Calculated properties

Bi2ScSbSe6, 2D sheet by HSE → calculated widest gap near the Fermi level 1.353 eV, calculated gap between filled and empty levels 1.353 eV
vysotskite (PdS) by GGA-PBEsol → volume 16.9 Å³/atom; vs lab value: volume 17.07 Å³/atom (diffraction)
Ti2RuAl3 in P63/mmc, (10-10) surface, 4.4 Å film by r²SCAN → density of states within about 0.2 eV of the Fermi level 1.217 states/eV per atom
Ta5Cu4Ge4 in I4/m, (101) surface, 6.9 Å film by GGA-PBEsol → work function 4.37 eV
Ag2ZnCl4 in I-4 by LDA (remark: doubtful: it includes the strain energy of another functional's geometry) → formation energy -0.83 eV/atom
BiSbSe2Te in R3m, sheet, 2 layers by PET-OMAD-S+D3(BJ) (machine-learned potential) → cleavage energy 0.71 J/m2
VZnO3(010) surface in Cmcm, 10.2 Å film by GGA-PBEsol → largest spin moment on one atom 0.776 μB
MnHf6AsP in P-6 by GGA-PBEsol → formation energy -0.69 eV/atom
ordered Hf0.5Zr1.5V2C3N in Pm by r²SCAN → volume 10.7 Å³/atom
Mo2CaGe2C in P4/mmm, neutral antisite Ca on the Mo sublattice (Ca_Mo), 24-atom cell by r²SCAN → density of states within about 0.4 eV of the Fermi level 0.426 states/eV per atom
ordered Ge0.875Si0.125 in P-4m2, neutral Si interstitial (Si_i), 32-atom cell, Si-rich by r²SCAN (remark: doubtful) → formation energy 4.46 eV
CdMg2Se3 in Cc by MS0 → mean electron effective mass 0.21 m_e
ordered Ta0.5Nb0.5W3(010) surface in Imm2, 4.5 Å film by GGA-PBEsol → surface energy 3.30 J/m2
CdAt2 in R-3m, 2D sheet, 1 layer by rVV10 → formation energy -0.49 eV/atom
Ni3InAl2 in P4/mmm, (110) surface, 4.1 Å film by r²SCAN → calculated band gap 0.00 eV
Sc2SiSe in R-3m by r²SCAN+SOC → volume 20.6 Å³/atom
TiSi, (010) surface slab, about 8 Å thick, with Hf for the outermost Ti by GGA-PBEsol → work function 3.61 eV
Ba4InO in I41/a, (001) surface, 9.0 Å film by GGA-PBEsol → density of states within about 0.2 eV of the Fermi level 1.225 states/eV per atom
ScZnGe in P63/mmc by HISS → density of states within about 0.4 eV of the Fermi level 0.144 states/eV per atom
NbTa5C6 in P-3m1, neutral vacancy on the C sublattice (V_C) (site 2 of 3), 48-atom cell, from the pure elements by r²SCAN (remark: doubtful) → formation energy 0.86 eV
Y2NiZn7 in P-4m2, neutral Zn vacancy (site 5 of 5), 30-atom cell, from the pure elements by optB86b-vdW (remark: doubtful: it includes the strain energy of another functional's geometry) → formation energy 0.68 eV
anatase TiO2, P-for-Ti substitution (P_Ti), 1 in 10 by DD-RSH-CAM (remark: doubtful: the moment doesn't fit the electron count, so bands are partly filled on this k-mesh) → calculated widest gap near the Fermi level 3.658 eV, calculated gap between filled and empty levels 0.000 eV, net spin moment of the cell 0.750 μB, largest spin moment on one atom 0.246 μB; vs lab value: undoped TiO2 (anatase, I41/amd): band gap 3.23 eV
La3N2S in P-3m1 by GGA-PBEsol (remark: without LO-TO splitting) → highest zone-center phonon frequency 368 cm-1
GaIn4As4N in I4/m by r²SCAN (remark: doubtful: the cell and its end members may not have kept one structure) → energy of mixing from In4GaN5 and In4GaAs5 in the I4/m structure 102.2 meV/atom
ScBN2(11-20) surface in P3m1, 6.1 Å film by HSE → ionization energy 3.21 eV
Ga4CoRh2La(11-20) surface in R-3m, 10.4 Å film by HISS → calculated band gap 0.00 eV
VTa17N9 in Cm by r²SCAN → lattice constant a 11.12 Å, lattice constant b 9.144 Å, lattice constant c 7.225 Å
TaTi3C2As2 in P3m1, N-for-C substitution (N_C) (next to 6 Ti), 1 in 8 by GGA-PBEsol → density of states within about 0.4 eV of the Fermi level 0.434 states/eV per atom
Mg3Ag12Al in P4/mmm, neutral Al-on-Mg antisite (site 2 of 2), 32-atom cell, from the pure elements by HSE (remark: doubtful: it includes the strain energy of another functional's geometry) → formation energy 0.39 eV
MoSi2C3 in P63mc by LAK → density of states within about 0.4 eV of the Fermi level 0.282 states/eV per atom
NiMg2Si(11-20) surface in P6_3/mmc, 4.1 Å film by r²SCAN → work function 3.82 eV
Hg2CdBeTe4 in I-4 by r²SCAN → bulk modulus 44 GPa